First-principles data

Formula	Space group	expt.	Method	Formation energy per atom [eV per atom]
monoclinic Cu2SiS3	Cc, monoclinic	-	r2SCAN+rVV10	-0.56
orthorhombic Ru5Rh3	Pmm2, orthorhombic	-	r2SCAN+rVV10	0.00
cubic CdRh2O4	Fd-3m, cubic	-	r2SCAN	-1.05
rhombohedral Dy3Ni7Be2	R-3m, rhombohedral	-	r2SCAN	-0.46
tetragonal LiLaTiO4	P4/nmm, tetragonal	-	HSE06	-3.18
triclinic CuZn3GaS5	P1, triclinic	-	r2SCAN	-0.86
rhombohedral Rh3Zn4	R-3, rhombohedral	-	r2SCAN	-0.45
PrIr3Al2	P6/mmm	-	r2SCAN	-0.91
cubic Ga4As3N	P-43m, cubic	-	r2SCAN	-0.28
orthorhombic BaPdAs2	Cmcm, orthorhombic	-	r2SCAN	-0.93
spinel Lu2MgS4	-	-	r2SCAN	-2.15
tetragonal Ti8N5	P-4m2, tetragonal	-	r2SCAN	-1.59
monoclinic Ca5P8	C2/m, monoclinic	-	r2SCAN	-1.08
Ruddlesden–Popper SrNd2Al2O7	-	-	r2SCAN+rVV10	-3.58
hexagonal Rb2Te2	P-62m, hexagonal	-	r2SCAN+D3	-1.02
tetragonal Pb2GeO4 (lead orthogermanate)	P42/mbc, tetragonal	-	r2SCAN	-1.49
tetragonal Pd5AlI2	I4/mmm, tetragonal	-	r2SCAN+rVV10	-0.43
V2B	I4/mcm	-	r2SCAN	-0.61
orthorhombic Y3Co2Ge3	Cmcm, orthorhombic	-	PBEsol	-0.79
orthorhombic Y2CuSn6	Cmmm, orthorhombic	-	r2SCAN	-0.42
cubic CeS (cerium monosulfide)	Fm-3m, cubic	formation enthalpy = -468 kJ/mol, or -2.43 eV/atom (298 K, solution calorimetry)	r2SCAN	-2.35
PtSi	P212121	PtSi (Pnma): formation enthalpy = -0.62 eV/atom (298.15 K)	LDA	-0.74
InPaO4	I41/amd	-	r2SCAN	-2.96
Ca3Zn3Te2O12	Ia-3d	-	r2SCANh	-2.11
KHoO2	R-3m	-	r2SCAN+rVV10	-3.11
K2CoV2O7	P-421m	-	r2SCAN+U	-2.26
cubic HoAlO3 (holmium aluminate)	Pm-3m, cubic	-	r2SCAN	-3.53
TiCu3Al2	P63/mmc	-	r2SCAN	-0.28
tetragonal Y2CoAl8	P4/mmm, tetragonal	-	r2SCAN	-0.45
triclinic Ti8O13	P-1, triclinic	-	HSE06	-3.12
orthorhombic Sc3AsSe2	Immm, orthorhombic	-	r2SCAN	-1.78
monoclinic Ba(BF4)F	P21/m, monoclinic	-	r2SCAN	-3.65